First-principles data

Ge1 Si7 Sn8 [P-4] by GGA-PBEsol → mean atomic volume 26.8 A^3/atom
IrN2 [P21/c], -0.75% biaxial strain in the (100) plane by HSE → mean atomic volume 9.0 A^3/atom
Au1 Fe1 Sb4 [P2/m] by SevenNet-l3i5 (machine-learned potential) → mean atomic volume 23.5 A^3/atom
α-ferric oxide [R-3c] by rigid-ion Morse (force field) → mean atomic volume 9.5 A^3/atom [observed: volume 10.06 Å³/atom (diffraction)]
Au3 Co1 In2 Sn3 [P3m1] by r2SCAN+rVV10 (remark: not the ground state) → mean atomic volume 22.5 A^3/atom
Br6 Hf1 Ti1 [P-31m], +1.5% (11-20) biaxial strain by rev-vdW-DF2 → mean atomic volume 29.7 A^3/atom
Ge4 Hf1 V6 Zr1 [Amm2] by GGA-PBEsol → mean atomic volume 15.0 A^3/atom
Nb3 Pt4 Si4 W1 [Pm] by r²SCAN → mean atomic volume 15.1 A^3/atom
Mo2 Se6 W1 [P-6m2], +3% (0001) biaxial strain by PET-OMAD-S+D3(BJ) (machine-learned potential) → mean atomic volume 20.2 A^3/atom
SrTlAlSe4 [P4/nbm] by MACE-MPA-0 (machine-learned potential) → mean atomic volume 30.6 A^3/atom
In2 Ir3 Sc2 [R3m] by r²SCAN → mean atomic volume 18.5 A^3/atom
cubic perovskite BaNbO3, +1% (111) biaxial strain by PET-MAD-S 1.6 (machine-learned potential) → mean atomic volume 14.0 A^3/atom [observed: unstrained BaNbO3 (Pm-3m): volume 13.18 Å³/atom (diffraction)]